DFT results

Within PBE, TaVC$_2$ in P4/mmm is found to have a formation energy from the elements of -0.51 eV/atom.
In$_2$AlAs$_3$ in P3m1 was studied in GW (G0W0 from PBE), where its theoretical band gap E$_g$ equals 0.77 eV.
Within PBE, WGeO4 in P4/mmm is found to have a V/N of 9.9 A^3/atom.
Within HSEsol, KBiPb2O6 in I-42m is found to have a theoretical band gap E$_g$ of 1.68 eV.
Within RPBE, cadmium oxyorthosilicate in P4/nmm is found to have a theoretical band gap E$_g$ of 1.05 eV.
Within PBE+U, K$_2$Fe$_2$Nb$_4$O$_{13}$ in C2/m is found to have a theoretical E$_{CBM}$ − E$_{VBM}$ over the mesh k-points only (may exceed the true E$_g$, taken as 0 if below 0.1 eV) of 1.38 eV.
WPBi in Pmn2$_1$ was studied in PET-OMAD-S (machine-learned potential) (remark: without LO-TO splitting), where its ω$_{max}$(Γ) equals 411 cm⁻¹.
A sheet of VS2 was studied in LDA, where its density of states N(E) averaged over approximately E$_F$ ± 0.2 eV equals 0.767 states/eV per atom.
CaYNH$_2$ in P$\bar{6}$m2 was studied in PBE+D3(BJ), where its V/N equals 20.9 A^3/atom.
Within PET-MAD-S 1.6 (machine-learned potential), Pt$_2$Te$_2$SeS in Pm is found to have a G$_{Hill}$ of 23.31 GPa, a modulus of elasticity (Hill average) of 58.38 GPa, a VRH Poisson's ratio of 0.253, an isotropic aggregate V$_P$ of 2.809 km/s, a transverse sound velocity v$_t$ of the polycrystalline aggregate of 1.616 km/s and a θ$_D$ from the mean sound velocity of 186.7 K.
Within r2SCAN, YScGaN$_3$ in C2/m (at the lattice parameters of YScAlN$_3$) is found to have a directionally averaged hole effective mass (harmonic mean) of 0.470 mₑ.
Within PBEsol, WVN$_2$ in Pmm2 is found to have a V/N of 9.3 A^3/atom.
Within rVV10, a 2D sheet of Bi$_2$Al$_2$As$_3$Br$_3$ is found to have an average nearest-neighbour interatomic distance of 2.534 angstrom, a vertical distance between the top and bottom atoms of 8.115 angstrom, a unit-cell parameter a of 3.979 angstrom, a unit-cell parameter b of 6.996 angstrom and an average nearest-neighbor distance at the 6-coordinate Al site of 2.852 angstrom.
Bi3SbTe6 in R3m (+1% biaxial strain in the (001) plane, other dimensions held) was studied in PBE+D3, where its theoretical band gap E$_g$ equals 0.17 eV.
Within GW (G0W0 from PBE), fluoroperovskite TlCaF$_3$ is found to have a theoretical minimum direct band gap of 6.969 eV.
Within PBEsol, Ag$_5$PS$_4$I$_2$ in Amm2 ((001) plane strained biaxially by -1%) is found to have a longest I bond length in the first coordination shell of 3.148 angstrom and a (001) out-of-plane strain of 1.762 %.
Within SCAN, NbWS2Te2 in P-6m2 is found to have a density of states N(E) averaged over approximately E$_F$ ± 0.2 eV of 0.663 states/eV per atom.
rock-salt indium monoarsenide was studied in PET-OMat-S (machine-learned potential), where its V/N equals 23.8 A^3/atom. Experimentally, InAs (F-43m) has a volume of 27.79 Å³/atom (diffraction).
Ti$_5$Ga$_4$ in P6$_3$/mcm ((0001) plane strained biaxially by -2.4%) was studied in r2SCAN, where its (0001) out-of-plane strain equals 1.462 %.
Within PBE, Fe$_2$RuPd$_2$Ni$_3$ in Pmm2 is found to have a net spin moment of 1.17 μ_B/atom.
Within PBEsol, SnSi$_7$ in R3 (under 1.5 GPa) is found to have a unit-cell parameter a of 9.598 angstrom, a unit-cell parameter c of 5.670 angstrom, a ρ of 3.473 g/cc, an average nearest-neighbour interatomic distance of 2.371 angstrom, a shortest Si nearest-neighbour distance of 2.328 angstrom and a longest Si bond length in the first coordination shell of 2.806 angstrom.
Within SevenNet-l3i5 (machine-learned potential), Al$_3$As$_2$Sb in P3m1 (remark: without LO-TO splitting) is found to have an ω$_{max}$(Γ) of 360 cm⁻¹.
YAg$_4$In in F$\bar{4}$3m (-1.5% (001) biaxial strain, out-of-plane dimension fixed) was studied in LDA (remark: doubtful), where its density of states N(E) averaged over approximately E$_F$ ± 0.2 eV equals 0.074 states/eV per atom.
1T-hafnium(IV) selenide (uniaxially strained by -0.5% along [11$\bar{2}$0]) was studied in GW (G0W0 from PBE), where its theoretical band gap E$_g$ equals 0.89 eV. In experiments on HfSe2 (P-3m1), the band gap is 1.13 eV (n-type).
Within LDA, tungsten mononitride in P6$_3$mc ((0001) plane strained biaxially by -1.2%) is found to have a density of states N(E) averaged over approximately E$_F$ ± 0.2 eV of 0.650 states/eV per atom and a mean carrier speed at the Fermi energy of 4.142 10⁵ m/s.
Within PBE0@PBE, wurtzite AlAs in P63mc is found to have a theoretical minimum direct band gap of 3.142 eV. In the lab, AlAs (zincblende, F-43m) shows a smallest direct gap of 3.14 eV (300 K, transmission).
Within LDA, In$_2$GeSiO$_7$ in Cm is found to have a V/N of 12.1 A^3/atom.
Within PBE, Lu4FeGe8 in Pmm2 is found to have a net spin moment of 0.07 μ_B/atom.
Within PBE, cubic strontium hafnium oxide is found to have a lowest optical phonon frequency at Γ (imaginary shown as negative) of -39.76 cm⁻¹, a mean electronic dielectric constant ε$_∞$ of 4.291, a n$_∞$ (orientational average) of 2.071 and an extraordinary minus ordinary refractive index of 0.000.
Within PBE, ZrRuN$_2$ in P$\bar{3}$m1 is found to have a ρ of 8.239 g/cc, an average nearest-neighbour interatomic distance of 2.211 angstrom, a unit-cell parameter a of 3.051 angstrom, a unit-cell parameter c of 5.506 angstrom and an average nearest-neighbor distance at the 6-coordinate Ru site of 2.186 angstrom.
Within PBE, V$_6$Co$_{16}$Ge$_7$ in Fm$\bar{3}$m is found to have a formation energy from the elements of -0.14 eV/atom.
Pd$_2$Ni$_2$GeSi$_3$ in Pm ((001) plane strained biaxially by +2%) was studied in AM05, where its density of states N(E) averaged over approximately E$_F$ ± 0.2 eV equals 0.289 states/eV per atom, its strain energy per atom equals 6.781 meV/atom and its avg. in-plane stress (+ = tension) equals 4.044 GPa.